Calculated properties

According to r²SCAN, MnFe2Ni (I4/mmm, No. 139) (remark: doubtful: it relaxed to a cell whose proportions differ from the given one's by over 8%) has a V/N of 12 Å³/atom.
According to GGA-PBEsol, K3ScV2O8 (P-3m1) has a V/N of 15 Å³/atom. Experiment gives it a volume of 15.36 Å³/atom (293 K, diffraction).
According to GGA-PBEsol, Ru3Mo3Al2 (R32, No. 155) has a V/N of 14 Å³/atom.
At the r²SCAN level, MoSbAs (Cmc2_1, No. 36) shows a V/N of 19 Å³/atom.
According to SevenNet-l3i5 (machine-learned potential), Pd3PtAg2Ga2 (I4mm, No. 107) has a V/N of 16 Å³/atom.
According to LDA+U, Ce2O2S (P-3m1, No. 164) has a V/N of 18 Å³/atom.
At the GGA-PBEsol level, La2Ru4ZnGe3 (P-4m2, No. 115) shows a V/N of 18 Å³/atom.
At the GGA-PBEsol level, WCoPt (Imm2, No. 44) shows a V/N of 13 Å³/atom.